formula	space group	case	measured	theory	result
HfSiO4	I41/amd	temperature: 300, grain: 20	thermal conductivity = 13.3 W/(m K) (polycrystal, 97.6% dense, 303 K, laser flash and hot disk)	Boltzmann equation in PET-MAD, on a structure that the potential relaxed and DFT didn't	directionally averaged lattice contribution to the thermal conductivity at 300 K (MLFF + BTE) 21.56 W m⁻¹ K⁻¹; phonon thermal conductivity in the direction of highest conductivity at 300 K from Boltzmann transport calculations with an ML potential 27.02 W m⁻¹ K⁻¹; Boltzmann-transport lattice thermal conductivity κ_l along the poorest-conducting direction at 300 K from a machine-learned force field 18.84 W m⁻¹ K⁻¹; MLIP-based Boltzmann-transport lattice thermal conductivity anisotropy (highest/lowest direction) at 300 K 1.43; average lattice thermal conductivity without isotope scattering at 300 K from the Boltzmann transport equation with a machine-learned interatomic potential 21.73 W m⁻¹ K⁻¹; avg. phonon linewidth/frequency (300 K, BTE, ML potential) 0.90 %
Nb₄WSi₃ (101) surface	I4/mcm	-	-	DFT (r2SCAN)	WF 4.0 eV